DFT results

DFT-PBE gives cubic KCoF3 (remark: not the ground state) a maximum spin magnetic moment on a single atom of 2.485 μB. Experimentally, it has an ordered moment of 3.3 μB (perovskite, for Co).
DFT (r2SCAN) predicts that RbTl2CrF6 in Fm-3m has a maximum spin magnetic moment on a single atom of 2.870 μB.
PBE+U predicts that Li2CoC2O6 in Fdd2 has a maximum spin magnetic moment on a single atom of 2.720 μB.
hybrid DFT (HSE06) predicts that monoclinic CuMnO2 (remark: not the ground state) has a maximum spin magnetic moment on a single atom of 3.355 μB. Measurements on it find an ordered moment of 3.03 μB (for Mn, 4 K, neutron powder diffraction).
DFT-PBEsol predicts that an ultrathin sheet of CrFeBr6 (+1.6% in-plane biaxial strain) (remark: not the ground state) has a maximum spin magnetic moment on a single atom of 3.762 μB, a strain energy of 2.192 meV per atom and an average in-plane stress (tensile positive) of 0.515 N/m.
DFT (r2SCAN) gives NaVOH3 in P-1 (remark: not the ground state) a maximum spin magnetic moment on a single atom of 0.749 μB.
DFT-PBE gives Sc3Mn2Si3 in Cmcm a maximum spin magnetic moment on a single atom of 2.090 μB.
DFT (LDA) predicts that rutile MnF2 in P42/mnm has a maximum spin magnetic moment on a single atom of 4.812 μB. Measurements on it find an ordered moment of 5 μB (rutile, for Mn).
PBE+U gives LiMnPO4 in P-42c a maximum spin magnetic moment on a single atom of 4.043 μB. Experimentally, LiMnPO4 (olivine, Pnma) has an ordered moment of 5.2 μB (for Mn, neutron diffraction).
DFT (r2SCAN) gives FeAl3B6O15 in R3 a maximum spin magnetic moment on a single atom of 4.180 μB.
PBE+U predicts that RbNiSiO4 in Pna21 has a maximum spin magnetic moment on a single atom of 2.140 μB.
DFT (r2SCAN) predicts that Li2Ni2MnO6 in C2 has a maximum spin magnetic moment on a single atom of 2.920 μB.
hybrid DFT (HSE06) gives Y3TiO6 in P-62m (+2.25% biaxial strain in the (0001) plane) a maximum spin magnetic moment on a single atom of 0.726 μB.
DFT-PBEsol gives CoCuRh4O8 in F-43m (uniaxial [001] strain of -2.25%, laterally clamped) a maximum spin magnetic moment on a single atom of 2.366 μB and a uniaxial normal stress (compression negative) of -5.618 GPa.
DFT (r2SCAN) gives V4Cr2Co3O18 in P-1 a maximum spin magnetic moment on a single atom of 2.850 μB.
DFT-PBE gives HfCrN2 in Imm2 a maximum spin magnetic moment on a single atom of 1.997 μB.
DFT-PBE predicts that an ultrathin sheet of NiClI (+1.2% in-plane biaxial strain) (remark: doubtful) has a maximum spin magnetic moment on a single atom of 1.345 μB.
hybrid DFT (HSE06) predicts that BiMnSe3 in C2/m has a maximum spin magnetic moment on a single atom of 3.695 μB.
HSE03 predicts that KV2O5 in Pmmn has a maximum spin magnetic moment on a single atom of 0.418 μB.
DFT-PBEsol predicts that ordered MnSe0.5Te0.5 in Cm (-1% biaxial strain parallel to (010)) has a maximum spin magnetic moment on a single atom of 3.992 μB, a strain energy of 0.889 meV per atom and a mean biaxial stress (tension positive) of -0.515 GPa.
LAK predicts that HfNb2TiO8 in Cmm2 (+1.5% biaxial strain in the (010) plane) has a maximum spin magnetic moment on a single atom of 0.656 μB.
PBE+U predicts that NiHf2O5 in Cmcm has a maximum spin magnetic moment on a single atom of 1.800 μB.
PBE+U gives MnTi3O7 in P21/m a maximum spin magnetic moment on a single atom of 4.630 μB.
DFT (r2SCAN) predicts that Cs4VO4 in C2/c has a maximum spin magnetic moment on a single atom of 0.890 μB.
DFT (r2SCAN) gives CsVBr3 in P63/mmc (remark: not the ground state) a maximum spin magnetic moment on a single atom of 2.576 μB. As measured, it has an ordered moment of 1.8 μB (CsNiCl3 type, for V, extrapolated to 0 K, neutron diffraction).
DFT-PBE predicts that SrBiFeMnO6 in R3 (uniaxially strained by -3% along [0001]) has a maximum spin magnetic moment on a single atom of 3.812 μB, a strain energy of 6.652 meV per atom and a uniaxial normal stress (compression negative) of -5.694 GPa.
DFT (r2SCAN) gives MnTiO4 in Cmmm (remark: not the ground state) a maximum spin magnetic moment on a single atom of 2.776 μB.
DFT (LDA) gives NiAs2O6 in P-31m a maximum spin magnetic moment on a single atom of 1.581 μB. Experiment gives it an ordered moment of 2.11 μB (for Ni, neutron powder diffraction).
DFT (LDA) predicts that Bi2FeAlO6 in Pmm2 (-1% biaxial strain parallel to (001)) (remark: not the ground state) has a maximum spin magnetic moment on a single atom of 4.053 μB.
PW91 gives KNaNiF4 in I4mm a maximum spin magnetic moment on a single atom of 1.561 μB.
DFT (r2SCAN) gives calcite-type VBO3 a maximum spin magnetic moment on a single atom of 1.892 μB.
DFT (r2SCAN) predicts that Ag6TiMn2F18 in P-3m1 has a maximum spin magnetic moment on a single atom of 3.020 μB.